Computed values

1. cubic YTiIrZn intermetallic in F4̄3m: MACE-MPA-0 (machine-learned potential) (remark: doubtful: the cell is unstable against strain in DFT) C11 153.8 GPa, C12 92.62 GPa, C44 -2412 GPa
2. HgAs2 in Pna21: SOGGA theoretical bandgap 0.43 eV
3. cubic titanium lead boride Ti₃PbB in Pm3̄m, cell parameters taken from Ti₃GaB: DFT (r2SCAN) N(E) within ~0.2 eV of E_F 0.646 states/eV per atom, largest single-site spin moment (m_max) 0.000 Bohr magnetons
4. tetragonal barium selenide BaSe₃ in P4̄2₁m, +3.6% axial strain along [100] at fixed cross-section: DFT (r2SCAN) theoretical minimum vertical band gap 1.267 eV; vs measured: unstrained BaSe3 (P-421m): smallest direct gap 1.7 eV (powder, optical absorption edge)
5. CoCN2 in P63/mmc: PBEsol+DMFT theoretical bandgap 0.00 eV
6. trigonal MgHfCu₂Ga₂ intermetallic in P3̄m1: DFT-PBEsol C33 132.2 GPa, C44 37.76 GPa, Drude ħω_p (rms average over x, y and z) 5.420 eV, unscreened plasma energy in the basal plane 5.245 eV, Drude plasma energy ħω_p along the c axis 5.754 eV, direction-averaged resistivity scaling figure of merit (ρ_0λ) 13.39 10⁻¹⁶ Ω m²
7. rhombohedral Ge₃Sc₂Se₂Te₄ in R3m: rSCAN N(E) within ~0.4 eV of E_F 0.190 states/eV per atom
8. monoclinic SnPb₂S₂I₂ in C2/m: DFT (r2SCAN) mean atomic volume 34.7 A^3/atom
9. tetragonal cadmium zinc oxide CdZn₃O₄ in P4̄m2, under uniaxial strain of -0.5% in the [001] direction: WC theoretical minimum vertical band gap 0.205 eV; vs measured: CdZn3O4 (alloy, P63mc): band gap 2.46 eV (film, near-band-edge luminescence)
10. tetragonal beryllium zinc oxide BeZn₃O₄ in I4̄2m: MS-PBEl ΔH_f -1.64 eV/atom
11. monoclinic magnesium zinc antimonide MgZn₂Sb₂ in C2/m: DFT-PBEsol a-axis lattice constant 7.441 Å, b lattice parameter 4.298 Å, lattice parameter c 7.181 Å, density ρ 5.764 g cm⁻³, mean nearest-neighbour distance 2.758 Å, avg. distance from Sb to its 7 NNs 2.834 Å
12. tetragonal InAl₂P₂As in I4̄m2, under uniaxial strain of -3.6% in the [110] direction: PET-OMAD-S (machine-learned potential) mean atomic volume 22.6 A^3/atom
13. rhombohedral tin germanide SnGe₄ in R3m, under uniaxial strain of +0.8% in the [0001] direction: hybrid DFT (HSE06) theoretical bandgap 0.00 eV
14. orthorhombic gallium selenide Ga₂Se₃ in Cmc2₁: HSE06+D3(BJ) theoretical bandgap 1.55 eV; vs measured: Ga2Se3 (phase not stated): band gap 2.0 eV
15. cubic HfZrMo₂ intermetallic in Fm3̄m: SevenNet-0 (machine-learned potential) mean atomic volume 18.8 A^3/atom
16. orthorhombic yttrium hafnium zirconium antimonide Y₂HfZrSb₂ in Immm: WC mean atomic volume 24.5 A^3/atom
17. Hf3TiIr4 in Imm2: mBEEF N(E) within ~0.2 eV of E_F 0.594 states/eV per atom
18. cubic LiCa₄B₃N₆ in Im3̄m: r2SCAN0 theoretical minimum vertical band gap 5.222 eV
19. orthorhombic potassium lithium bismuth arsenide K₂Li₄BiAs in Pmm2: PBEsol+D3 maximum zone-centre vibrational frequency of the computational cell 434.6 1/cm, mixing enthalpy with respect to Pmmn KLi₂As and Pmmn KLi₂Bi 13.03 meV per atom
20. cassiterite (SnO₂): hybrid DFT (HSE06) theoretical bandgap 2.84 eV; vs measured: band gap 3.6 eV (300 K, optical)
21. Sr3In in P4/mmm: DFT (r2SCAN) ρλ figure of merit for basal-plane transport 23.43 10⁻¹⁶ Ω m², c-axis resistivity–mean free path product 16.02 10⁻¹⁶ Ω m²
22. tetragonal AlB₂N₂P in I4̄m2: DFT-PBEsol hole effective mass (harmonic mean over directions) 0.369 m_e, polycrystalline shear modulus in the Voigt-Reuss-Hill approximation 165.7 GPa, Young's modulus (Voigt–Reuss–Hill average) 396.2 GPa, C11 469.8 GPa, C12 33.88 GPa
23. orthorhombic TiNbGaAl intermetallic in Pmmm, biaxial ε_∥ = +1%, (100) plane: hybrid DFT (HSE06) theoretical bandgap 0.00 eV
24. L10 AuCu in P4/mmm, +2% axial strain along [100] at fixed cross-section: DFT-PBEsol N(E) within ~0.2 eV of E_F 0.284 states/eV per atom, mean Fermi velocity ⟨v_F⟩ 9.684 10⁵ m/s, applied uniaxial stress (σ > 0 for tension) 3.919 GPa